DFT results

Crystal; Space group; experiment; Theory; Remark; Result
WOs2Be; Fm-3m, #225; -; r2SCAN; -; cell volume per atom 13 Å3/atom
NaPt4Si4; I422, #97; -; r2SCAN; -; magnetic moment 0.0 μ_B/atom
NaAgCu2O4; C2/m, #12; -; r²SCAN+rVV10; -; magnetic moment 0.0 μ_B/atom
CsNO2; P3121, #152; -; HSE06; -; theoretical direct band gap 4.45 eV
Tl2HgTe2; Ibam, #72; -; HSE06; -; theoretical direct band gap 0.92 eV
TlSnSbSe3; P3m1, #156; -; r²SCAN+rVV10; -; formation energy -0.4 eV atom⁻¹
Ta3VMo2Os2; R3m; -; r2SCAN; -; magnetic moment 0.0 μ_B/atom
SrBi2Al2O7; I4/mmm; -; r²SCANh; -; theoretical energy band gap 3.6 eV
PtTl3I; Pm-3m; -; r²SCAN+rVV10; -; "density ρ 10.16 g/cm^3; decomposition energy ΔE_d (compound minus competing phases) -36 meV per atom; atomisation energy per atom 3.33 eV atom⁻¹; electronic density of states at the Fermi level N(E_F) 0.11 per eV per atom"
NiBr2; R-3m, #166; -; PBE; -; magnetic moment 0.0 μ_B/atom
Rb3NaRu2O8; P-3m1; -; r2SCAN; -; "current spin polarization along the optimal direction 0.0 %; largest altermagnetic band splitting 0.00 eV; mean altermagnetic band splitting 0.000 eV"
K2Mg2(CO3)3; R32; -; r²SCAN+rVV10; -; magnetic moment 0.0 μ_B/atom
Li2RhF7; P42/m; -; r2SCAN; -; theoretical energy band gap 0.4 eV
MgTiH4; R-3m, #166; -; r2SCAN; -; formation energy -0.4 eV atom⁻¹
calcite-type AlBO3; R-3c, #167; -; a fit to the RPA's screening (on r²SCAN's bands); -; inverse screening radius 1.55 Å⁻¹
AgPd2SnSe4; R-3m, #166; -; r2SCAN; -; cell volume per atom 20 Å3/atom
PCl13; I-4; -; r²SCAN+D4; -; theoretical direct band gap 2.89 eV
Rb2PaTaSe6; P21/c, #14; -; HSE06; -; theoretical energy band gap 1.9 eV
fergusonite YTaO4; C2/c, #15; -; HSE06; -; static ε_r 18
Cu2Pd4ThO8; I4/mmm, #139; -; r2SCAN; the magnetic order is undecided; "largest atomic magnetic moment 0.57 μ_B; saturation magnetization 0.11 T; min(E_non-FM) − E_FM 0.0 meV per magnetic atom"
BiPO4; P3121, #152; volume 15.08 Å³/atom (diffraction); PBE; -; cell volume per atom 14 Å3/atom
Li2PtS2; Immm, #71; -; r²SCAN+D4; -; "density ρ 5.04 g/cm^3; decomposition energy ΔE_d (compound minus competing phases) 134 meV per atom"
Mn4AsTe3; P-6m2, #187; -; r2SCAN; -; magnetic moment 0.0 μ_B/atom
Bi2Mn3O8F2; C2/m, #12; -; r2SCAN; -; "density ρ 6.48 g/cm^3; decomposition energy ΔE_d (compound minus competing phases) 30 meV per atom; atomisation energy per atom 4.53 eV atom⁻¹"
BiCrO3; Pnma; "BiCrO3 (C2/c): saturation moment per atom 0.01 μB (in a saturating field, approximate weak net moment of antiferromagnet, below 120 K); BiCrO3 (monoclinic distorted perovskite, C2/c): ordered moment 2.55 μB (powder, for Cr, neutron diffraction)"; r²SCAN+U; -; "largest atomic magnetic moment 2.41 μ_B; saturation magnetization 0.00 T; min(E_non-FM) − E_FM -30 meV per magnetic atom"
Nb2PSe2; R-3m; -; PBE; -; magnetic moment 0.0 μ_B/atom
SmNi2Zn; Pmma, #51; -; PBE; -; bulk modulus B 86 GPa
SrGe2Br6; R3, #146; -; rev-vdW-DF2; -; theoretical energy gap of a single layer in vacuum 2.91 eV
Eu3SnI8; P1; -; r²SCAN+rVV10; the magnetic order is undecided; magnetic moment 1.8 μ_B/atom
W2O5F; P4/mmm, #123; -; PBE; -; magnetic moment 0.0 μ_B/atom
TlMn2F6; I-4m2, #119; -; r²SCAN+U; -; "largest atomic magnetic moment 3.91 μ_B; saturation magnetization 0.78 T; modulus of the electron spin polarization P(E_F) 100 %; min(E_non-FM) − E_FM 6 meV per magnetic atom"
KB2O3F; P-3, #147; -; r2SCAN; -; formation energy -2.7 eV atom⁻¹